Q: What does r2SCAN give for Pr24Mg7Ir [P4/mmm] (remark: 4f moments left out)?
A: The net magnetization is 0.00 μB per atom.

Q: What does r2SCAN give for GdPdCu4 [F-43m]?
A: The net magnetization is 1.25 μB per atom.

Q: What does r2SCAN give for a Be8Sn7SiAs12P4(01-1) slab [P1, #1] (remark: may be polar)?
A: The surface energy is 0.96 J m⁻².

Q: What does r2SCAN, against HSE06's band edges give for Ag(i) in aluminum trifluoride [Cmcm, #63]?
A: The E_C − E_D is 3.23 eV, the energy of the defect's acceptor level (E_VBM = 0) is 9.29 eV and the trap depth of the deepest defect level, relative to the nearest band edge is 3.23 eV.

Q: What does r2SCAN give for a delta-AuSn(10-10) slab?
A: The WF is 4.32 eV.

Task: estimate the RPBE result for an YMoC2(010) slab [Pnma, #62] (slab: large).
Answer: E_ad of H using RPBE -0.67 eV

Q: What does r2SCAN+rVV10 give for rock-salt scandium antimonide?
A: The cell volume per atom is 25.1 Å³ per atom.
Measurements on ScSb (Fm-3m) find a volume of 24.87 Å³/atom (diffraction).

Q: What does PBEsol give for B2 PdAl [Pm-3m, #221]?
A: The ΔH_f is -0.90 eV atom⁻¹.
Experimentally, PdAl (phase not stated) has a formation enthalpy of -180 kJ/mol.

Q: What does r2SCANh give for perovskite scandium chromite?
A: The net magnetization is 0.00 μB per atom.

Q: What does a hydrogen-like model (on r2SCAN's band mass) give for I(Te) in antifluorite rubidium telluride (remark: a hydrogen-like estimate)?
A: The distance of the deepest charge transition level from the closer band edge, calculated with HSE06 is 0.14 eV and the dopant donor level below the CBM (HSE06) is 0.14 eV.

Task: estimate the the study of adsorption in HSE06+D4 (starting from r2SCAN's structures) result for a Zr10Sn7(0001) slab [P-31m, #162].
Answer: energy change on hydrogen adsorption using the HSE06 hybrid functional with Grimme's D4 dispersion -1.21 eV

Task: estimate the the study of adsorption in HSE06+D4 (starting from r2SCAN's structures) result for a Li5GeP3(100) slab [C2/c, #15] (remark: at this coverage).
Answer: energy change on hydrogen adsorption using the HSE06 hybrid functional with Grimme's D4 dispersion -0.10 eV and hydrogen adsorption energy minus sulfur adsorption energy using HSE06 with the D4 dispersion correction 0.69 eV